HfZr2Se3Te3 (P3m1) by rev-vdW-DF2 -> cell volume per atom 27.9 Å³ per atom
In3Al3Sb2As4 (P3m1) by r2SCAN -> mass density 4.823 g/cc, avg. NN distance rNN 2.570 angstrom, a 4.286 angstrom, unit-cell parameter c 20.96 angstrom, mean bond length between the Sb site and its 4 nearest neighbours 2.669 angstrom
Ba2HgBiSb (P2_1/m) by PBEsol -> transverse sound velocity vt of the polycrystalline aggregate 1.398 km/s, Debye temperature derived from elastic moduli 139.2 K
GaAl2N3 (Imm2), (001)-plane biaxial strain: +2%, cell clamped out of plane by r2SCAN -> avg. NN distance rNN 1.922 angstrom, shortest center-to-vertex distance in the N coordination polyhedron 1.909 angstrom, longest N–X distance (X = first-shell neighbor) 1.988 angstrom
KLaO2 (R-3m), under 2.5 GPa by PBEsol -> cell volume per atom 17.6 Å³ per atom [expt.: KLaO2 (R-3m) at ambient pressure: volume 18.49 Å³/atom (diffraction)]
Na2LiInBr2Cl4 (P1) by r2SCAN+D3(BJ)-ATM -> maximum phonon frequency at Γ (simulation cell) 275.4 1/cm, energy of mixing ΔE_mix (reference states: Na2LiInBr6 and Na2LiInCl6, both in space group R3) -0.287 meV per atom
B3 aluminum phosphide, (111)-plane biaxial strain: +3%, cell clamped out of plane by r2SCAN (remark: without LO-TO splitting) -> highest Γ-point phonon frequency 418 1/cm [expt.: unstrained AlP (F-43m): zone-centre TO phonon 54.6 meV, or 440 cm⁻¹ (300 K)]
KNaRb2Se2 (P4mm) by SevenNet-l3i5 (machine-learned potential) -> minimum optical phonon frequency ω_min at the Γ point (imaginary modes negative) -66.94 1/cm
CaPdAu6 (I4/mmm) by MS0 -> cell volume per atom 17.4 Å³ per atom
Sc4IrAu (P4/mmm), lattice fixed to that of Ti4IrAu by r2SCAN (remark: doubtful: the run may have ended in a false, metastable or unconverged electronic or spin state) -> N(E) within ~0.2 eV of EF 1.929 states/eV per atom
PCl2Br (P1), lattice fixed to that of AsCl2Br by LDA (remark: without LO-TO splitting) -> highest Γ-point phonon frequency 447 1/cm
A15 Cr3Pt, under 6 GPa by MS-B86bl -> N(E) within ~0.2 eV of EF 1.408 states/eV per atom
Mg2RuSn (P6_3/mmc) by PBEsol -> bulk elastic modulus 92 GPa
Hf2TaS2Se4 (P3m1) by r2SCAN+D3(BJ) -> mass density 7.315 g/cc, avg. NN distance rNN 2.585 angstrom, a 3.625 angstrom, unit-cell parameter c 18.31 angstrom, mean bond length between the Ta site and its 6 nearest neighbours 2.568 angstrom
Sc3Pd2Zn3 (P-62m) by HSE12s -> N(E) within ~0.2 eV of EF 0.568 states/eV per atom
SrNi2Sb2 (P-3m1) by PBEsol -> bulk elastic modulus 82 GPa